Computed values

tetragonal Ni4GaSn2Sb (I4/mmm) | PET-OMat-S (machine-learned potential) | volume: 17 Å³ per atom
orthorhombic Ba3Sn2O7 (Cmmm), (100) biaxial strain, ε = -2.4% | DFT-r2SCAN | volume: 15 Å³ per atom
double perovskite Ba2CoMoO6 | MACE-MPA-0 (machine-learned potential) | volume: 14 Å³ per atom; vs experiment: volume = 13.22 Å³/atom (diffraction)
tetragonal Co2FePd (P4/nmm) | DFT-r2SCAN | volume: 12 Å³ per atom
monoclinic CdBH5 (C2/c), (001) biaxial strain, ε = -0.5% | DFT-PBEsol | volume: 10 Å³ per atom
vacancy-ordered double perovskite Rb2SeBr6 | SCAN | volume: 33 Å³ per atom
P2-NaCoO2 (P63/mmc) | DFT-r2SCAN | volume: 9 Å³ per atom
InV4Cu3O12 (Im-3) | DFT-PBEsol | volume: 9 Å³ per atom